Relaxed structures from a DFT study of interstitial As in MoS2 (R3m)

They can include metastable forms and reference structures, such as a clean host or a free molecule. Learned potentials proposed many of the starting structures, and made any amorphous part.

A periodic cell (AsMo16S32, atomic moments summing to 0.8 μB), relaxed in r2SCAN+rVV10 with forces of up to 0.27 eV/Å left:
49
Lattice="6.3508 -3.6667 -6.1949 0 7.3333 -6.1949 6.3508 3.6667 6.1949" pbc="T T T"
Mo 6.381 3.719 -12.291
S 4.757 0.924 -7.721
S 7.911 0.972 -7.746
S 6.367 3.673 -7.717
S 7.996 6.382 -7.712
S 9.441 3.615 -7.572
S 11.124 6.503 -7.571
Mo 4.74 -0.91 -6.166
Mo 7.85 -0.866 -6.245
Mo 6.338 1.847 -6.157
Mo 4.744 4.583 -6.23
Mo 9.485 1.78 -6.091
Mo 7.9 4.598 -6.095
Mo 11.101 4.585 -6.079
Mo 9.495 7.358 -6.102
S 4.73 6.436 -4.709
S 6.348 -1.773 -4.593
S 4.72 0.936 -4.624
S 7.879 0.884 -4.591
S 3.165 3.68 -4.646
S 6.274 3.68 -4.592
S 1.663 6.432 -4.641
S 7.872 6.46 -4.582
S 9.493 3.641 -4.536
S 11.119 6.456 -4.542
As 4.078 8.647 -3.01
S 4.79 -0.954 -1.643
S 6.395 1.82 -1.647
S 3.124 1.861 -1.65
S 7.917 4.609 -1.572
S 4.726 4.666 -1.575
S 9.491 7.337 -1.568
S 9.53 1.816 -1.535
S 12.642 1.828 -1.55
S 6.308 7.352 -1.505
Mo 3.174 -0.049 -0.139
Mo 4.809 2.78 -0.148
Mo 6.333 0.007 -0.04
Mo 7.932 2.764 -0.042
Mo 6.34 5.51 0.011
Mo 9.497 5.516 -0.005
Mo 7.918 8.254 0.012
S 3.168 1.849 1.26
S 6.32 1.861 1.476
S 7.925 4.58 1.548
S 9.48 1.893 1.592
S 4.785 4.51 1.554
S 6.368 7.319 1.605
S 7.856 2.733 4.618

A periodic cell (AsMo32S64, atomic moments summing to 0.7 μB), relaxed in r2SCAN+rVV10 with forces of up to 0.14 eV/Å left:
97
Lattice="-12.7017 0 0 -6.3508 -11 0 -6.3508 -3.6667 12.3898" pbc="T T T"
Mo -15.856 -11.012 0.091
Mo -12.693 -11.012 0.103
Mo -17.453 -8.26 0.115
Mo -14.272 -8.268 0.091
Mo -11.109 -8.256 0.085
Mo -7.925 -8.256 0.109
Mo -12.695 -5.509 0.104
Mo -9.522 -5.506 0.075
Mo -6.343 -5.515 0.108
Mo -11.106 -2.758 0.103
Mo -7.936 -2.757 0.083
Mo -19.008 -10.976 0.193
Mo -9.533 -10.998 0.168
Mo -15.878 -5.558 0.195
Mo -14.278 -2.761 0.184
Mo -4.772 -2.752 0.168
S -15.854 -9.186 1.647
S -12.69 -9.176 1.64
S -11.099 -6.427 1.633
S -7.947 -6.416 1.643
S -9.515 -3.68 1.632
S -7.93 -0.93 1.64
S -9.529 -9.137 1.672
S -6.333 -9.138 1.693
S -14.25 -6.463 1.681
S -4.785 -6.453 1.695
S -12.666 -3.691 1.682
S -6.383 -3.685 1.669
S -3.179 -3.692 1.731
S -11.059 -0.934 1.679
S -4.781 -0.911 1.703
S -1.571 -0.907 1.73
S -11.157 -8.301 4.524
S -7.887 -8.296 4.507
S -12.74 -5.519 4.544
S -9.536 -5.496 4.464
S -6.285 -5.525 4.508
S -11.118 -2.709 4.543
S -7.918 -2.688 4.523
S -19.02 -11.012 4.585
S -15.862 -10.988 4.608
S -12.707 -10.999 4.595
S -9.526 -11.021 4.578
S -17.427 -8.274 4.594
S -14.294 -8.272 4.607
S -15.851 -5.524 4.586
S -14.282 -2.756 4.595
S -4.746 -2.743 4.579
Mo -9.522 -7.397 5.982
Mo -11.159 -4.56 6.039
Mo -7.882 -4.557 5.98
Mo -11.111 -10.094 6.13
Mo -7.925 -10.102 6.103
Mo -12.69 -7.339 6.124
Mo -6.343 -7.341 6.097
Mo -14.283 -4.595 6.139
Mo -4.74 -4.591 6.103
Mo -12.691 -1.836 6.138
Mo -9.518 -1.844 6.123
Mo -6.342 -1.833 6.13
Mo -3.167 -1.84 6.14
Mo -17.455 -10.091 6.16
Mo -14.278 -10.092 6.169
Mo -15.866 -7.341 6.16
S -9.517 -5.504 7.384
S -7.96 -8.252 7.616
S -11.066 -8.235 7.646
S -6.361 -5.485 7.614
S -7.93 -2.801 7.646
S -19.06 -11.004 7.698
S -15.869 -11.028 7.711
S -12.679 -11.015 7.711
S -9.511 -11 7.687
S -17.479 -8.244 7.701
S -14.264 -8.246 7.711
S -15.877 -5.496 7.7
S -12.671 -5.499 7.669
S -14.279 -2.758 7.698
S -11.103 -2.78 7.667
S -4.757 -2.766 7.686
As -8.76 -5.954 9.348
S -19.038 -12.853 10.918
S -22.222 -12.84 10.931
S -17.47 -10.088 10.916
S -14.27 -10.099 10.929
S -15.879 -7.333 10.914
S -14.272 -4.592 10.914
S -15.862 -12.86 10.952
S -12.683 -12.849 10.96
S -20.652 -10.085 10.956
S -11.093 -10.096 10.96
S -19.07 -7.328 10.966
S -12.673 -7.339 10.951
S -17.472 -4.579 10.953
S -11.072 -4.611 10.972
S -9.564 -7.406 11.085
S -7.9 -4.521 11.082
